Experimentally, ThOTe (P4/nmm) has a volume of 21.27 Å³/atom (100 K, diffraction). According to GGA-PBEsol, ThOTe (space group P4/nmm) has a volume per atom of 21.1 Å³ per atom.

Measurements on NaVO3 (Cc) find a volume of 13.74 Å³/atom (diffraction). According to vdW-DF2, α-NaVO3 (space group C2/c) has a volume per atom of 14.7 Å³ per atom.

As measured, SiP (Cmc21) has a volume of 20.64 Å³/atom (293 K, diffraction). At the vdW-DF3-opt2 level, orthorhombic SiP (space group Cmc21) shows a volume per atom of 20.3 Å³ per atom.

According to LAK, spinel ZnCr2Se4 has a volume per atom of 21.9 Å³ per atom.